DFT results

## SrAgNiZn (space group R3m)
BEEF-vdW results
V/N: 23.1 Å3/atom

## B-type scandia (space group C2/m), +1.5% [001] uniaxial strain
PET-OMAD-S (machine-learned potential) results
V/N: 11.0 Å3/atom
expt.: unstrained Sc2O3 (Ia-3): volume = 11.80 Å³/atom (diffraction)

## IrIn2 (space group P-62m)
hybrid DFT (HSE06) results
V/N: 19.2 Å3/atom

## barium zinc oxysulfide (space group P3m1)
DFT (LDA) results
V/N: 20.2 Å3/atom
expt.: BaZnOS (Cmcm): volume = 19.47 Å³/atom (240 K, diffraction)

## Ru3PtAl4 (space group Pmmm)
MACE-MPA-0 (machine-learned potential) results
V/N: 13.7 Å3/atom

## ZrGaSi (space group P-6m2)
DFT (r2SCAN) results
V/N: 17.1 Å3/atom

## In3GaSbAs3 (space group Amm2), +1.2% biaxial strain in the (100) plane
DFT-PBEsol results
V/N: 28.7 Å3/atom

## SrCaNCl (space group R3m)
BLYP+D3(BJ) results
V/N: 20.4 Å3/atom

## Ca2AuBi (space group Immm)
DFT (r2SCAN) results
V/N: 27.2 Å3/atom

## InBiO4 (space group Cmmm), biaxially strained by +1.5% in the (001) plane
hybrid DFT (HSE06) results
V/N: 13.4 Å3/atom

## Na2HgSiS4 (space group I-42m), -1.5% [110] uniaxial strain
DFT-PBEsol results
V/N: 23.8 Å3/atom

## YRuSi (space group P-6m2)
DFT (r2SCAN) results
V/N: 19.6 Å3/atom

## Cu2Ga2Sn (space group P-3m1)
DFT-PBEsol results
V/N: 17.2 Å3/atom

## LaCdZnAl2 (space group I-4m2)
DFT (r2SCAN) results
V/N: 21.6 Å3/atom

## Cd2TiO4 (space group C2/m)
AM05 results
V/N: 12.1 Å3/atom

## Mg2Zn2Se3Te (space group Cm)
PBEsol+D3 results
V/N: 25.6 Å3/atom

## NbIrCuAl (space group F-43m)
DFT-PBEsol results
V/N: 14.4 Å3/atom

## Y2Au2SO3 (space group Pm)
DFT (r2SCAN) results
V/N: 18.2 Å3/atom

## Li2NbSbO6 (space group R-3)
r²SCANh results
V/N: 10.4 Å3/atom

## TiTaNi2Al4 (space group Pmm2), -3% uniaxial strain along [001]
optPBE-vdW results
V/N: 14.6 Å3/atom

## ordered Sn0.5Ge0.25Si0.25 (space group C2), +1.2% [100] uniaxial strain
LAK results
V/N: 29.4 Å3/atom

## W2SeS2Te (space group Cm)
rVV10 results
V/N: 21.3 Å3/atom

## Sr2RuGa (space group R3m)
PET-OMAD-S (machine-learned potential) results
V/N: 32.2 Å3/atom

## Fe3CoNi2 (space group P4/mmm)
DFT (r2SCAN) results
V/N: 11.2 Å3/atom

## ordered W0.125Mo0.875 (space group Cmmm)
r²SCAN+D3(BJ)-ATM results
V/N: 15.6 Å3/atom

## Cd3HgZn2Te5Se (space group Cm)
HSEsol results
V/N: 30.8 Å3/atom

## In3GaN2Sb2 (space group C2/m)
DFT-PBEsol results
V/N: 19.6 Å3/atom

## Na2Zn2PAs (space group P-6m2)
PET-OMat-S (machine-learned potential) results
V/N: 21.7 Å3/atom

## RuCu3Al2 (space group Cmmm)
DFT-PBEsol results
V/N: 12.7 Å3/atom

## TaNb2Au6In3 (space group Cmmm)
HISS results
V/N: 18.3 Å3/atom

## AuCu (space group C2/m)
DFT (r2SCAN) results
V/N: 14.5 Å3/atom
expt.: AuCu (P4/mmm): volume = 14.39 Å³/atom (diffraction)

## MgZnGeS4 (space group I-4)
mBEEF results
V/N: 22.3 Å3/atom